DFT results

r²SCAN predicts that In3Al2AsSb4 in R3m (-1.5% biaxial strain in the (0001) plane, other dimensions held) has an elastic strain energy of 5.578 meV/atom and a mean in-plane stress (negative in compression) of -1.962 GPa. In experiments on NiO (R-3m), the ordered moment is 1.8 μB (NaCl type, rhombohedrally distorted, for Ni). PBEsol+SOC predicts that nickel(II) oxide in R-3m has a largest atomic spin magnetic moment of 1.259 μ_B and a largest orbital moment magnitude on any atom of 0.123 μ_B. PBEsol gives TaLa2KS4O2 in P-1 a Debye characteristic temperature from elastic data of 268.6 K. PBEsol predicts that HfMg2O4 in C2/m has a softest optical mode frequency at q = 0 (negative if unstable) of 135.2 1/cm, a direction-averaged optical dielectric constant of 3.449 and a directionally averaged long-wavelength refractive index of 1.857. r²SCAN predicts that InGa5Bi6 in P3m1 (remark: doubtful: differences from other cells or methods may come from unequal k-meshes, smearings or other settings) has a softest optical mode frequency at q = 0 (negative if unstable) of 20.15 1/cm. mBEEF gives MgRb2CsBr5 in Immm a formation energy of -1.98 eV/atom. HSE06 predicts that AgSrSi3 in I4mm (+2.4% biaxial strain in the (110) plane) (remark: without LO-TO splitting) has a highest-frequency Γ mode without LO–TO splitting of 345 1/cm. r²SCAN gives GaInN2 in P-4m2 a unit-cell edge length a of 3.345 Å, a cell parameter along the c axis of 4.798 Å, a mass density of 6.575 g/cm3, a mean nearest-neighbour (NN) spacing of 2.020 Å, a minimum first-shell distance around N of 1.978 Å and a maximum first-shell N–neighbour separation r_max of 2.145 Å. vdW-DF-C09 predicts that Pb4SSe2Te in R3m (+3% biaxial strain in the (11-20) plane) has an elastic strain energy of 15.18 meV/atom and a mean in-plane stress (negative in compression) of 2.439 GPa. PET-OMat-S (machine-learned potential) predicts that Al5TiY4 in P4/mmm (remark: without LO-TO splitting) has a highest-frequency Γ mode without LO–TO splitting of 309 1/cm. Measurements on SnSe2 (P-3m1) find a smallest direct gap of 1.62 eV (optical measurement). optB88-vdW gives SnSe2 in R-3m (remark: doubtful: the gap is so narrow that the bands may be crossed or inverted) a calculated minimum direct band gap of 0.278 eV. PBEsol gives CdK2F6 in Fm-3m (on the lattice of Rb2CdF6) (remark: doubtful: a missing or small moment may come from starting with too little spin, or none) a density of states within about 0.2 eV of the Fermi energy of 0.987 states/eV per atom. PBEsol predicts that GaNbO4 in C2/m (+4.5% biaxial strain in the (010) plane, other dimensions held) has a softest optical mode frequency at q = 0 (negative if unstable) of 109.1 1/cm. r²SCAN predicts that ZnCo4Sc in F-43m (+3% uniaxial strain along [111]) has a unit-cell edge length a of 6.787 Å, a mass density of 7.359 g/cm3, a mean nearest-neighbour (NN) spacing of 2.514 Å, a minimum first-shell distance around Zn of 2.783 Å, a maximum first-shell Zn–neighbour separation r_max of 2.980 Å and an average transverse strain of -0.946 %. PBEsol+SOC gives TiHf2Sb in P4/mmm a magnetization M of 0.12 μB/atom. r²SCAN gives Hf2PtAl3 in Cmmm (remark: without LO-TO splitting) a highest-frequency Γ mode without LO–TO splitting of 321 1/cm. r²SCAN gives TlNa2PO4 in I-42m (remark: without LO-TO splitting) a highest-frequency Γ mode without LO–TO splitting of 979 1/cm. PBEsol+D3(BJ) predicts that MgGe2 in R-3m has a density of states within about 0.4 eV of the Fermi energy of 0.263 states/eV per atom. r2SCAN+rVV10 gives Lu2ZrN2 in R-3m a density of states within about 0.2 eV of the Fermi energy of 0.439 states/eV per atom. HSE06 gives HfBC in P63/mmc a density of states within about 0.2 eV of the Fermi energy of 0.314 states/eV per atom. HSE06 predicts that RhGaLi2O4 in P2/m has a formation energy of -1.74 eV/atom. LDA gives PtTiS2Te2 in P3m1 a magnetization M of 0.04 μB/atom. PBEsol predicts that alpha-silver aluminum oxide has a formation energy of -2.06 eV/atom. PBEsol+D3 gives Rb2CsBr3F6 in C2/m an average volume per atom of 27.3 Å³ per atom. PBEsol gives TiOs2Sn in Fm-3m a density of states within about 0.2 eV of the Fermi energy of 0.059 states/eV per atom, a polycrystalline shear modulus in the Voigt-Reuss-Hill approximation of 124.8 GPa, a polycrystalline Young's modulus (Hill) of 322.0 GPa, a c11 of 408.6 GPa, a c12 of 178.9 GPa and a c44 of 131.9 GPa. optB86b-vdW gives Bi2Sc4AsTe in Cmmm a density of states within about 0.4 eV of the Fermi energy of 0.414 states/eV per atom. r²SCAN gives PdCoGe4 in R-3m (-2% biaxial strain in the (0001) plane) (remark: without LO-TO splitting) a highest-frequency Γ mode without LO–TO splitting of 242 1/cm. optPBE-vdW gives Nb2Pb2O7 in C2/m (remark: doubtful: it relaxed to a cell whose proportions differ from the given one's by over 8%) an orientationally averaged effective hole mass (harmonic average) of 1.291 m0. LDA gives Co2V2SiGe in P-4m2 an E_mix (ref. VCoGe and VCoSi, both F-43m) of 0.270 meV/atom. Measurements on InPd2Zr (Fm-3m) find a Debye temperature of 221 K (polycrystal, calorimetric, T^3 term of low-temperature heat capacity in 5 kOe). PET-OMAD-S (machine-learned potential) gives Heusler InPd2Zr a longitudinal acoustic velocity (polycrystalline average) of 4.367 km/s, an aggregate shear-wave velocity VS of 1.905 km/s and a Debye characteristic temperature from elastic data of 247.1 K. r2SCAN+SOC predicts that Fe5Al4Si in P4/mmm has a magnetization M of 0.29 μB/atom. r2SCAN+D3(BJ) predicts that Bi3AlSe6 in R3m has a mass density of 6.943 g/cm3, a mean nearest-neighbour (NN) spacing of 2.788 Å, a unit-cell edge length a of 4.002 Å, a cell parameter along the c axis of 58.34 Å and an Al-site bond length averaged over the 6 nearest neighbours of 2.684 Å.